{"compound": "Al1 Ir1 Ta3 Zr3", "space_group": "#155", "system": "superlattice with a 2 + 2 repeat", "method": "MACE-MPA-0 (machine-learned potential)", "volume [Å³ per atom]": 18.7}
{"compound": "Ca1 Cu4 Mg2 Sr1", "space_group": "#123", "system": "superlattice with a 1 + 1 repeat", "method": "r²SCAN", "volume [Å³ per atom]": 19.7}
{"compound": "ordered AlSb0.5As0.5", "space_group": "#187", "system": "superlattice with a 1 + 1 repeat", "method": "sX-LDA", "volume [Å³ per atom]": 19.7}
{"compound": "Co4 Fe1 Pt1", "space_group": "#38", "method": "EAM (force field)", "volume [Å³ per atom]": 11.6}
{"compound": "Au1 In4 Rh1", "space_group": "#123", "method": "PBEsol", "volume [Å³ per atom]": 21.9}
{"compound": "In4 Pt1 Rh1", "space_group": "#123", "system": "superlattice with a 1 + 1 repeat", "method": "MACE-MPA-0 (machine-learned potential)", "volume [Å³ per atom]": 22.3}
{"compound": "MgAlGaSe4", "space_group": "P2", "system": "2 + 2 superlattice", "method": "HSE06", "volume [Å³ per atom]": 25.4}
{"compound": "Ag1 Cu1 O4 Y2", "space_group": "#187", "system": "superlattice with a 1 + 1 repeat", "method": "r²SCAN", "volume [Å³ per atom]": 15.9}
{"compound": "SnPbMg2Se2Te2", "space_group": "P3m1", "system": "2 + 2 superlattice", "method": "SG4", "volume [Å³ per atom]": 30.6}
{"compound": "Al1 Cu1 Pt2 W2", "space_group": "#99", "system": "superlattice with a 1 + 1 repeat", "method": "MACE-MPA-0 (machine-learned potential)", "volume [Å³ per atom]": 14.7}
{"compound": "ordered Mg0.5Cd0.5At2", "space_group": "#17", "system": "superlattice with a 2 + 2 repeat", "method": "r²SCAN", "volume [Å³ per atom]": 46.2}
{"compound": "Cu3 Mo1 Ni3 Ta1", "space_group": "#187", "system": "superlattice with a 1 + 1 repeat", "method": "MACE-MPA-0 (machine-learned potential)", "volume [Å³ per atom]": 12.7}
{"compound": "As2 Mn1 P2 Ru1", "space_group": "#10", "system": "superlattice with a 1 + 1 repeat", "method": "PBEsol", "volume [Å³ per atom]": 14.8}
{"compound": "L12 Ni3Ge", "method": "r²SCAN", "volume [Å³ per atom]": 11.0}
{"compound": "ordered Ta0.5Nb0.5S2", "space_group": "#164", "system": "superlattice with a 4 + 4 repeat", "method": "rVV10", "volume [Å³ per atom]": 19.8}
{"compound": "MgTaPt2", "space_group": "P4/mmm", "method": "TPSS", "volume [Å³ per atom]": 16.0}
{"compound": "O2 Si1 Sn1 Sr6", "space_group": "#123", "system": "superlattice with a 1 + 1 repeat", "method": "N12", "volume [Å³ per atom]": 25.4}
{"compound": "C3 Zn2", "space_group": "#12", "method": "PBEsol", "volume [Å³ per atom]": 11.4}
{"compound": "Ag4 Ge1 S2 Si1 Te4", "space_group": "#8", "system": "superlattice with a 2 + 2 repeat", "method": "r²SCAN", "volume [Å³ per atom]": 27.4}
{"compound": "CoIn2", "space_group": "P4/mmm", "method": "vdW-DF-cx", "volume [Å³ per atom]": 19.2, "lab value": "CoIn2 (Fddd): volume 18.46 Å³/atom (diffraction)"}
{"compound": "A15 W3Si", "space_group": "Pm-3n", "method": "r²SCAN", "volume [Å³ per atom]": 14.8}
{"compound": "TaCuNiPd", "space_group": "P21/m", "system": "1 + 1 superlattice", "method": "PBEsol", "volume [Å³ per atom]": 13.4}
{"compound": "Cr2 Fe2 Ga1 In1 Ru2", "space_group": "#115", "system": "superlattice with a 1 + 1 repeat", "method": "N12", "volume [Å³ per atom]": 12.9}
{"compound": "Sn2MoWO8", "space_group": "Pmm2", "system": "2 + 2 superlattice", "method": "r²SCAN", "volume [Å³ per atom]": 11.9}
{"compound": "Ba2 Ca4 Se1 Te5", "space_group": "#12", "method": "r²SCAN", "volume [Å³ per atom]": 35.2}
{"compound": "Mg2 N1 Sc1", "space_group": "#166", "method": "PET-MAD-S 1.6 (machine-learned potential)", "volume [Å³ per atom]": 17.5}
{"compound": "Co1 Ta2", "space_group": "#140", "method": "r²SCAN", "volume [Å³ per atom]": 15.3, "lab value": "volume 15.49 Å³/atom (diffraction)"}
{"compound": "ordered Hf0.5Zr0.5Ge2", "space_group": "#38", "system": "superlattice with a 1 + 1 repeat", "method": "PBEsol", "volume [Å³ per atom]": 17.6}
{"compound": "wurtzite InP", "space_group": "P63mc", "method": "GFN1-xTB (tight binding)", "volume [Å³ per atom]": 26.7, "lab value": "InP (F-43m): volume 25.03 Å³/atom (diffraction)"}
{"compound": "Ru1 Sc2", "space_group": "#123", "method": "PET-OMAD-S (machine-learned potential)", "volume [Å³ per atom]": 18.7}
{"compound": "O2 Sc4 Ti1 Zr1", "space_group": "#187", "system": "superlattice with a 1 + 1 repeat", "method": "SevenNet-l3i5 (machine-learned potential)", "remark": "doubtful: it relaxed to a cell whose proportions differ from the given one's by over 8%", "volume [Å³ per atom]": 16.4}
{"compound": "Fe1 Ni2 Pd1", "space_group": "#123", "method": "MS1", "volume [Å³ per atom]": 12.0}